HSE06+D3(BJ) predicts that Ta3W3S6SbTe5 (Cm) (two widely spaced dopants) has a density of states N(E) averaged over approximately E_F ± 0.4 eV of 0.378 states/eV per atom.

GGA-PBEsol predicts that Mg4La4Bi3SbO2 (Amm2) has a density of states N(E) averaged over approximately E_F ± 0.4 eV of 0.465 states/eV per atom and an alloy formation enthalpy from the I4/mmm parent compounds Mg2La2Sb2O and Mg2La2Bi2O of 1.440 meV per atom.

HSE predicts that PtSe2 (Pa-3) has a density of states N(E) averaged over approximately E_F ± 0.4 eV of 0.470 states/eV per atom.

r²SCAN predicts that K replacing Ba in cubic BaFeO3 (substituted fraction x = 1/8) has a density of states N(E) averaged over approximately E_F ± 0.4 eV of 0.186 states/eV per atom, a net spin magnetisation per cell of 30.98 μB and a maximum spin magnetic moment on a single atom of 3.295 μB.

optB88-vdW gives Au replacing Pt (site 1 of 3) in Pt5Ni3Cu8 (C2/m) (substituted fraction x = 1/15) a density of states N(E) averaged over approximately E_F ± 0.4 eV of 0.746 states/eV per atom.

r2SCAN+rVV10 predicts that hcp Co (P63/mmc) has a density of states N(E) averaged over approximately E_F ± 0.4 eV of 0.817 states/eV per atom, a spin polarisation of the electronic states near the Fermi level of -66.98 % and a maximum spin magnetic moment on a single atom of 1.788 μB. Experimentally, it has an ordered moment of 1.71 μB (powder, for Co).

GGA-PBEsol gives S replacing Se in In2GaTe2Se (C2) (substituted fraction x = 1/5) a density of states N(E) averaged over approximately E_F ± 0.4 eV of 0.400 states/eV per atom.

HSE gives Ag replacing Cr in MoSi2-type Cr2Al (substituted fraction x = 1/18) a density of states N(E) averaged over approximately E_F ± 0.4 eV of 0.420 states/eV per atom.